Calculated properties

According to r2SCAN+rVV10, Pb23FeSn8Te32 (Cm) has a largest local moment of 3.45 μB, a μ_0M_s of 0.00 T and an energy of the lowest non-ferromagnetic order relative to the ferromagnetic state of -5 meV per magnetic atom.
According to the study of adsorption in HSE06 (starting from r2SCAN's structures), the (11-1) surface of Ni5B2 (C2/c) has a HSE06 adsorption energy of Cl of -1.491 eV.
According to r2SCAN, a (201)-oriented surface of Ni3Si4 (Pnma) (non-spin-polarized) has a work function Φ of 4.76 eV.
According to r2SCAN, hexagonal BaTiO3 (P63/mmc) has a theoretical bandgap energy of 2.23 eV. As measured, BaTiO3 (P4mm) has a band gap of 3.2 eV.
At the r2SCAN level, Ba2HfO4 (I4/mmm) shows a mean atomic volume of 16.7 A^3/atom.
At the r2SCAN level, barium orthovanadate (Ba3V2O8) (R-3m) shows an ion-clamped dielectric constant of 3.68, a frequency of the lowest Γ-point optical mode of 41 cm-1 and a max. Gamma-point phonon frequency (incl. LO/TO splitting) of 935 cm-1.
According to HSE06, MgAl2Te4 (I-4) has a theoretical bandgap energy of 3.00 eV.
According to RPBE, BaNi2Cu3 (P6/mmm) (face: (1 0 0)) (remark: on (10−10)) has a zero-charge potential calculated with the RPBE functional of -2.42 V and an electrochemical double layer capacitance per unit area at the RPBE level of 19.3 μF/cm².
At the r2SCAN level, MnAl7Ti8N16 (P-1) shows a largest local moment of 3.72 μB, a μ_0M_s of 0.00 T, an unsigned degree of spin polarisation at E_F of 0.00 % and an energy of the lowest non-ferromagnetic order relative to the ferromagnetic state of -20 meV per magnetic atom.
At the r2SCAN level, a (001)-oriented surface of Ca3Au4Ga4 (Immm) shows a surface energy per unit area of 0.86 J/m2.
At the r2SCAN+rVV10 level, ZrAsSe (Immm) shows a density ρ of 6.65 g/cm³, a signed distance to the hull of all other phases (positive above) of -26 meV atom⁻¹, an E_coh of 5.22 eV per atom and a D(E_F) of 0.13 per eV per atom.
According to r2SCAN, a (11-23)-oriented surface of Ti3Ir3Al2 (R-3m) has a surface energy per unit area of 1.40 J/m2.
According to HSE06, Bi3GaO6 (Cmc2_1) has a mean atomic volume of 15.8 A^3/atom.
According to RPBE, a (100)-oriented surface of luzonite-type In0.75Ga0.25As (P-43m) (remark: relaxed again to a volume 9% larger than its try's) has a *CO adsorption energy ΔE from RPBE of -0.03 eV.
According to r2SCAN, a (11-20)-oriented surface of CaTa4O11 (P6_322) has a valence band maximum below the vacuum level of 7.40 eV.
According to r2SCAN, a (110)-oriented surface of inverse trirutile Cr2WO6 has a surface energy per unit area of 1.26 J/m2.
At the RPBE level, Pd3PtSe4 (P42/m) (remark: +3.46 eV and +3.86 eV on other faces) shows a *OOH adsorption energy ΔE from RPBE of 4.198 eV.
At the r2SCAN level, Ni7BeSi16 (Fm-3m) shows a density ρ of 4.59 g/cm³, a signed distance to the hull of all other phases (positive above) of 64 meV atom⁻¹, an E_coh of 4.88 eV per atom and a D(E_F) of 0.30 per eV per atom.
According to r2SCAN, Sc11Ga20OsO48 (P1) (remark: the magnetic order is undecided) has a net spin moment of 0.01 μ_B/atom.
At the PBEsol level, La2SnS5 (Pbam) shows a theoretical bandgap energy of 0.00 eV.
At the r2SCAN+rVV10 level, CsCl-type CaHg shows a density ρ of 7.71 g/cm³, an E_coh of 2.09 eV per atom and a D(E_F) of 0.535 per eV per atom.
According to r2SCAN, LaZn11 (I4_1/amd) has a mean atomic volume of 15.7 A^3/atom.
According to r2SCAN+rVV10, Y3AlO6 (R-3) has a density ρ of 5.00 g/cm³, a signed distance to the hull of all other phases (positive above) of 65 meV atom⁻¹ and an E_coh of 7.14 eV per atom.
According to r2SCAN+rVV10, a (100)-oriented surface of cobalt phosphosulfide (CoPS) (P2_13) has an EA (semi-local DFT) of 4.49 eV and an ionization potential (semilocal DFT) of 5.92 eV.